DFT results

Calculations on Tl2PtTiSe4 (I4/mcm, tetragonal) with r²SCAN+rVV10 yield a mean electron effective mass of 0.31 m_e.
Calculations on YGaSeO6 (P312, trigonal) with r2SCAN meta-GGA yield a density of 5.38 g/cm³, an energy above competing phases of 47 meV/atom and a cohesive energy of 4.94 eV/atom.
With r2SCAN meta-GGA, we obtain for BaOsB (P4/nmm) a density of 6.95 g/cm³, an energy above competing phases of 12 meV/atom, a cohesive energy of 5.66 eV/atom and a states at Fermi level of 0.84 per eV per atom.
Calculations on YbZnSn (P63mc) with r2SCAN meta-GGA yield a phonon-limited resistivity at 300 K of 17.9 μΩ cm. When it is measured, the resistivity is 440 μΩ cm (300 K).
Calculations on NaPd2Si2 (I4/mmm, tetragonal) with DFT (PBEsol) yield a phonon-limited resistivity at 300 K of 15.8 μΩ cm.
Calculations on PdIn2Sn2 (P4bm, tetragonal) with DFT (PBE) yield a computed band gap of 0.00 eV.
With HSE06 hybrid DFT, we obtain for orthorhombic Ca2Si (Pnma, orthorhombic) a computed least direct gap of 0.71 eV. Experimentally, it has a band gap of 0.9 eV (298 K, from conductivity slope or optical absorption edge, not stated which).
Calculations on LiLaO2 (R-3m, rhombohedral) with r²SCAN+U yield a density of 4.13 g/cm³ and an energy above competing phases of 120 meV/atom.
Calculations on Na2Li7As3 (I4/mmm, tetragonal) with r2SCAN meta-GGA yield a net magnetic moment of 0.00 μB/atom.
With r2SCAN meta-GGA, we obtain for CaPdCd2 (Cmcm, orthorhombic) a formation energy of -0.53 eV/atom.
Calculations on NaLaSnI3Br3 (P3, trigonal) with r²SCAN+rVV10 yield a formation energy of -1.46 eV/atom.
With HSE06 hybrid DFT, we obtain for ordered K0.5Na0.5SnBr3 (R3, rhombohedral) a computed band gap of 2.47 eV.
With r²SCAN with independent particles and r²SCAN's gap, where absorption reaches 1 per μm, we obtain for CsIn3 (I-4m2, tetragonal) (remark: by direct transitions alone, 0.18 eV above the indirect gap) a photon energy at which absorption reaches 1 per μm of 0.33 eV.
Calculations on NaPt2S3 (R-3m, rhombohedral) with r²SCAN+rVV10 yield a lowest optical vibration at Γ of 67 cm⁻¹ and a highest vibration at Γ, with the longitudinal shift of 358 cm⁻¹.
Calculations on KSn2 (P-3m1, trigonal) with r2SCAN meta-GGA yield a formation energy of -0.22 eV/atom.
Calculations on Na5AlS4 (P-42m, tetragonal) with r2SCAN meta-GGA yield a mean electron effective mass of 0.35 m_e.
Calculations on ThPtHg2 (F-43m, cubic) with r2SCAN meta-GGA yield a formation energy of -0.54 eV/atom.
With r2SCAN meta-GGA, we obtain for CaBe2P2 (P-3m1, trigonal) a density-of-states mass of the electrons of 2.70 mₑ, an electron mass in the lightest direction of 0.31 mₑ, an electron mass in the heaviest direction of 6.45 mₑ, an electrons' distance to the next band at their edge of 2.58 eV, a density-of-states mass of the holes of 0.67 mₑ and a hole mass in the lightest direction of 0.29 mₑ.
With r²SCAN+D3, we obtain for XeCl2 (I4/mmm, tetragonal) a volume of 43.4 Å³/atom.
With r²SCAN, at 0 K, by one route, we obtain for ordered NaMgBr1.5Cl1.5 (R3, rhombohedral) a spontaneous polarisation of 16.4 μC/cm².
With HSE06 hybrid DFT, we obtain for Th3O4Br4 (C2/m, monoclinic) a computed least direct gap of 5.50 eV.
Calculations on BaSrSnO4 (I4mm, tetragonal) with HSE06 hybrid DFT yield a formation energy of -2.40 eV/atom.
With r2SCAN meta-GGA, we obtain for L21 Ir2MnAl a density of 14.11 g/cm³, an energy above competing phases of 18 meV/atom, a cohesive energy of 6.02 eV/atom and a states at Fermi level of 0.44 per eV per atom.
With r²SCAN, for one domain at 0 K, we obtain for Na3Sm2(BO3)3 (Ama2) a size of the longitudinal piezoelectric coefficient d along c of 4.4 pC/N.